Simulation summary

1. rhombohedral zinc aluminum selenide (R-3m, rhombohedral), biaxially strained by +1% in the (0001) plane: HSE06+D3 calculated minimum direct band gap 2.077 eV, hole effective mass mh* harmonically averaged over directions 0.677 m_0, strain energy 1.789 meV atom⁻¹, average in-plane stress (σxx + σyy)/2 (tensile > 0) 1.264 GPa [expt.: unstrained ZnAl2Se4 (I-4): band gap 3.52 eV (13 K, optical energy gap)]
2. rhombohedral Ag3GeF7 (R3m, rhombohedral), +3% [11-20] uniaxial strain: GW (G0W0 from HSE06) calculated minimum direct band gap 3.962 eV
3. SiHI3 (P63), at 2 GPa: TASK calculated minimum direct band gap 4.535 eV
4. rhombohedral Al10MgO16 (R3m, rhombohedral), +0.8% [1-100] uniaxial strain: GW (G0W0 from r2SCAN) calculated minimum direct band gap 7.675 eV
5. orthorhombic ZnCuCsSe2 (Cmme, orthorhombic): r2SCAN+D4 calculated minimum direct band gap 2.357 eV
6. C14H4Br10 (P-1), at 3 GPa: HSE06+D3 calculated minimum direct band gap 3.623 eV, hole effective mass mh* harmonically averaged over directions 1.969 m_0
7. trigonal TiCdSeO6 (P-31c, trigonal), at the lattice parameters of CdTiTeO6: HSE06 calculated minimum direct band gap 3.403 eV
8. rhombohedral Be4MgSSe4 (R3m, rhombohedral): PBE0 calculated minimum direct band gap 4.621 eV
9. tetragonal GaInCdGeN4 (I-4, tetragonal), -1% [100] uniaxial strain: r²SCAN calculated minimum direct band gap 0.963 eV
10. trigonal HfLiRbF6 (P312, trigonal): r2SCANh calculated minimum direct band gap 9.292 eV
11. triclinic C16H4I4P4 (P-1, triclinic), P = 1.5 GPa: HSE12s calculated minimum direct band gap 1.734 eV
12. trigonal ZnMgSe2 (P3m1, trigonal), +4.5% [0001] uniaxial strain: HSE06@PBE calculated minimum direct band gap 2.428 eV